[DFT-PBE] Sr2Ti2Ir4Ga [#12]: average volume per atom = 21.6 Å³/atom
[rev-vdW-DF2] B2NSb [#187]: mass density = 4.198 g/cm^3, nearest-neighbor distance averaged over all atoms = 1.933 angstrom, lattice constant a = 3.348 angstrom, avg. NN distance at the Sb site (3 neighbors) = 1.933 angstrom
[DFT-PBEsol] Na2PtH6 [#225]: calculated E_gap = 3.35 eV
[DFT (LDA)] HfZrGe2O8 [#38], in the unit cell of HfZrTi2O8: CBM effective mass = 0.23 m_0
[DFT-PBEsol] CsLaSn2O6 [#121] (remark: doubtful): directionally averaged hole effective mass (harmonic mean) = 2.032 m_0
[r²SCAN+rVV10] MoCrS4 [#187], ε_biax = -1.2% in the (0001) plane: lowest zone-centre optic mode frequency (negative when imaginary) = 33.23 cm^-1
[revPBE] NiCuIn [#156]: DOS within ~0.4 eV of EF = 0.503 states/eV per atom
[MACE-MPA-0 (machine-learned potential)] Sn4SSe2Te [#25]: average volume per atom = 29.0 Å³/atom
[DFT-PBE] monoclinic HfO2 [P21/c], +1.5% biaxial strain in the (100) plane (remark: doubtful): directionally averaged hole effective mass (harmonic mean) = 2.646 m_0
[DFT-PBEsol] PdSe [#225] (remark: doubtful: it includes the strain energy of another functional's geometry): formation energy from the elements = -0.21 eV per atom
[MACE-MPA-0 (machine-learned potential)] TaIrAl2 [#119], uniaxial [110] strain of -2.4%: strain energy = 6.417 meV/atom, σ_uniaxial (tensile > 0) = -5.773 GPa
[DFT-r2SCAN] CSi7 [#38], ε_biax = +2.4% in the (100) plane (remark: doubtful): strain energy = 15.59 meV/atom
[DFT-PBEsol] monoclinic CoSb2 [P21/c], +1% biaxial strain in the (001) plane: lattice constant a = 6.503 angstrom, unit-cell edge length b = 6.385 angstrom, cell parameter along the c axis = 6.472 angstrom, mass density = 8.451 g/cm^3, nearest-neighbor distance averaged over all atoms = 2.513 angstrom, min. Co–1NN distance = 2.484 angstrom [observed: CoSb2 (P21/c): a = 6.508, b = 6.388, c = 6.543 Å (powder, on the paper's own axes); unstrained CoSb2 (P21/c): density = 8.34 g/cm³ (300 K)]
[non-SCC DFTB (tight binding)] high tridymite (SiO2), ε_biax = -1.2% in the (0001) plane: average volume per atom = 16.0 Å³/atom [observed: unstrained SiO2 (P63/mmc): volume = 15.23 Å³/atom (diffraction)]
[DFT-HSE06] ScB5N6 [#155], external pressure of 1.5 GPa: calculated direct band gap = 3.943 eV
[DFT-r2SCAN] Fe2Ru3Ni3 [Pmmm], +1.2% uniaxial strain along [010]: DOS within ~0.2 eV of EF = 0.793 states/eV per atom, DOS spin polarization near EF = -3.39 %, maximum local spin moment = 2.895 Bohr magnetons